Simulation summary

## Si2Se (space group Cmcm)
r2SCAN+rVV10 results
volume per atom: 23 A^3/atom

## HfZr4N5 (space group R-3m)
DFT (PBEsol) results
magnetic moment: 0.0 μ_B/atom

## CuMnZr<sub>4</sub> (space group P4/mcc, no. 124), (310)-oriented surface
r2SCAN meta-GGA results
surface energy per unit area: 1.9 J m⁻²

## YInO<sub>3</sub> (yttrium indate) (space group P6<sub>3</sub>cm, no. 185)
HSE06 hybrid DFT results
minimum direct CB1–CB2 splitting near the CBM (HSE06, up to 5 eV): 0.90 eV

## NbNi (space group R-3m)
r2SCAN meta-GGA results
remark: the magnetic order is undecided
magnetic moment: 0.1 μ_B/atom

## B<sub>2</sub>Mo<sub>3</sub> (space group P4/mbm, no. 127)
r2SCAN meta-GGA results
volume per atom: 11 A^3/atom

## orthorhombic CaTiO3 (space group Pnma)
HSEsol results
volume per atom: 11 A^3/atom
experiment: volume 11.17 Å³/atom (diffraction)

## MnPd2Al4 (space group R-3m)
r2SCAN meta-GGA results
volume per atom: 15 A^3/atom

## fcc lanthanum metal (space group Fm-3m, no. 225), (311)-oriented surface
r2SCAN+rVV10 results
surface energy per unit area: 0.9 J m⁻²

## CTa<sub>3</sub> (space group R-3m, no. 166), isolated Si solute atom
r2SCAN meta-GGA results
enthalpy of solution of Si substituting for C: 2.11 eV
solution energy of Si on the C site at saturation: 4.04 eV
Si_C defect relaxation volume ΔV<sub>rel</sub>: 11.0 Å³

## B<sub>5</sub>Lu<sub>3</sub>O<sub>12</sub> (space group Pmna, no. 53)
r2SCAN (on a learned potential's structures, which DFT didn't relax again where its forces were small, with any size correction from that potential's own relaxations) results
lowest energy barrier for long-range migration of interstitial Cu: 3.085 eV

## AsIn<sub>3</sub>Te<sub>3</sub> (space group Cm, no. 8)
r2SCAN+rVV10 results
E<sub>f</sub>: -0.4 eV atom⁻¹